Calculated properties

Formula	Space group	System	Functional	Remark	Result	observed
Ba$_2$Br$_5$	Ibam, orthorhombic	-	HSE12s	-	average volume per atom 33.1 Å³ per atom	-
ordered Zn$_{0.75}$Cd$_{0.25}$S$_{0.25}$Se$_{0.5}$Te$_{0.25}$	P1, triclinic	-	r²SCAN	-	direction-averaged hole mass m$_h$ (harmonic mean) 0.290 mₑ; G$_H$ 24.99 GPa; Hill-averaged Young's modulus 65.77 GPa; maximum phonon frequency at Γ (simulation cell) 287.6 cm^-1; mixing enthalpy with respect to I$\bar{4}$ Zn$_4$SSe$_2$Te and I$\bar{4}$ Cd$_4$SSe$_2$Te 7.358 meV per atom; polycrystalline Poisson's ratio ν (Hill average) 0.316	-
Te3SeO8	C2	-	PBEsol	-	G$_H$ 22.85 GPa; Hill-averaged Young's modulus 57.12 GPa; maximum phonon frequency at Γ (simulation cell) 768.3 cm^-1; polycrystalline Poisson's ratio ν (Hill average) 0.250; longitudinal sound velocity v$_l$ (polycrystalline) 3.478 km/s; speed of sound (shear waves, polycrystal) 2.008 km/s	-
RbYSSe	R3m, rhombohedral	-	r²SCAN	-	electron band mass 0.55 mₑ	-
CdSnZn2Te4	C2/m	-	OFR2	-	DOS within ~0.2 eV of E$_F$ 0.160 states/eV per atom	-
rhombohedral Sb	-	(10$\bar{1}$0) in-plane biaxial strain of -1.5%	PBEsol	without LO-TO splitting	highest-frequency Γ mode without LO–TO splitting 137 cm^-1	Sb (R-3m): highest zone-centre phonon = 150 cm⁻¹ (at room temperature, by Raman spectroscopy, on crystalline antimony of 99.999% purity)
VPbO$_2$	R$\bar{3}$m, rhombohedral	-	LDA	-	DOS within ~0.2 eV of E$_F$ 0.991 states/eV per atom; average Fermi velocity 2.173 10⁵ m/s; spin polarization near the Fermi level 88.71 %; largest single-site spin moment (m$_{max}$) 1.490 μB	-
NbV3Ni8	Immm	+1% biaxial strain in the (001) plane	r²SCAN	-	average volume per atom 11.9 Å³ per atom	-
Ru$_2$Ni$_2$Co	Immm, orthorhombic	-	PBEsol	-	average volume per atom 11.6 Å³ per atom	-
ordered Ta$_{0.5}$Nb$_{0.5}$Mo$_3$	P4/mmm, tetragonal	(100) in-plane biaxial strain of +1%	r²SCAN	-	average volume per atom 16.3 Å³ per atom	-
ordered Sn$_{0.25}$Ge$_{0.75}$	P3m1, trigonal	-3% uniaxial strain parallel to [11$\bar{2}$0]	r2SCAN+D3(BJ)	-	calculated bandgap 0.00 eV	-
ordered Hf$_3$Mo$_{0.5}$W$_{0.5}$Co$_2$	I4/mmm, tetragonal	-	PBEsol	-	DOS within ~0.4 eV of E$_F$ 0.849 states/eV per atom; G$_H$ 60.69 GPa; Hill-averaged Young's modulus 163.4 GPa; elastic constant C$_{11}$ 276.8 GPa; elastic constant C$_{12}$ 148.7 GPa; elastic constant C$_{13}$ 115.1 GPa	-